DFT results

1. BeMgSn2As4 (I-42m): BEEF-vdW G_VRH 29.99 GPa, VRH Young's modulus 75.53 GPa, C11 83.99 GPa, C12 37.45 GPa, C13 39.27 GPa, C33 71.53 GPa
2. ordered Ga0.5Al0.5N (R-3m), external pressure of 6 GPa: r²SCAN lowest zone-centre optic mode frequency (negative when imaginary) 140.3 cm^-1, orientation-averaged phonon thermal conductivity at 300 K 17.92 W/m·K, phonon thermal conductivity κ_ph in the plane normal to c at 300 K 20.48 W/m·K, lattice thermal conductivity κ_L along c at 300 K 12.81 W/m·K, average lattice thermal conductivity of the isotopically pure crystal at 300 K 18.08 W/m·K
3. Ca2PI (R3m): r²SCAN volume per atom 30.3 Å3/atom; vs observed: Ca2PI (R-3m): volume = 29.75 Å³/atom (diffraction)
4. ZrTi2Se6 (P-3m1), -3.6% axial strain along [1-100] at fixed cross-section: r2SCAN+D3(BJ) theoretical E_g 0.00 eV
5. NaGeCl3 (R3c): GAM effective mass of electrons 1.03 mₑ
6. Zr4W (I4/m): PBEsol B_0 106 GPa
7. MoCuNi2 (I4/mmm): r²SCAN ρ_calc 9.671 g/cm3, average nearest-neighbor distance 2.542 angstrom, a-axis lattice constant 3.684 angstrom, lattice constant c 7.008 angstrom, Cu-site bond length averaged over the 12 nearest neighbours 2.563 angstrom
8. InGa2BSb3P (Cm), +1% (010) biaxial strain: r²SCAN largest In–ligand distance in the first coordination shell 2.757 angstrom, (010) out-of-plane strain -0.871 %
9. ScIr2Ga (Fm-3m): LDA density of states within about 0.2 eV of the Fermi energy 0.098 states/eV per atom
10. lanthanum yttriate (P21/m), constrained to the LaScO3 lattice: HSE06+BSE (remark: doubtful) ground-state direct-exciton binding energy 0.633 eV, refractive index at 589 nm including excitonic effects 2.042
11. TiIrCoAl (F-43m), external pressure of 16 GPa: HSE06 density of states within about 0.2 eV of the Fermi energy 0.194 states/eV per atom, spin polarization around the Fermi energy 100 %, highest spin moment of any atom 1.509 μB
12. ZrSnS3Se (P3m1): HSE06+D3(BJ) volume per atom 22.3 Å3/atom
13. GaAl6P6As (R3m): HSE06 lowest zone-centre optic mode frequency (negative when imaginary) 49.66 cm^-1
14. Ba3SrPd4Ag2 (C2): AM05 density of states within about 0.4 eV of the Fermi energy 0.436 states/eV per atom, formation energy referenced to the Immm phases of Sr2Pd2Ag and Ba2Pd2Ag 3.102 meV/atom
15. NiAu8 (I4/mmm): PET-OMat-S (machine-learned potential) G_VRH 13.43 GPa, VRH Young's modulus 39.04 GPa, C11 151.6 GPa, C12 125.7 GPa, C13 138.1 GPa, C33 147.4 GPa
16. Zn2VO4 (C2/m): MACE-MPA-0 (machine-learned potential) volume per atom 12.0 Å3/atom
17. Ba2SrSc4O9 (R-3m): PBEsol volume per atom 13.9 Å3/atom
18. Ir4Co (R-3m): PET-OMat-S (machine-learned potential) lowest zone-centre optic mode frequency (negative when imaginary) 68.31 cm^-1
19. Al2InGa2As5 (Cm), +2.4% biaxial strain in the (010) plane, other dimensions held: PBEsol (remark: without LO-TO splitting) highest-frequency Γ mode without LO–TO splitting 335 cm^-1
20. RbMg4Sb3 (P4/mmm), at 2 GPa: HISS+SOC volume per atom 29.1 Å3/atom
21. chalcopyrite zinc germanium diarsenide: HSE06 volume per atom 22.8 Å3/atom; vs observed: volume = 22.40 Å³/atom (diffraction)
22. B6C (R-3m): HSE06 volume per atom 7.7 Å3/atom; vs observed: B6C (Cmcm): volume = 8.21 Å³/atom (diffraction)
23. Mn2W (C2/m): r²SCAN (remark: doubtful) formation energy 0.23 eV atom⁻¹
24. Sc3InB4 (Pmmm): LDA volume per atom 12.2 Å3/atom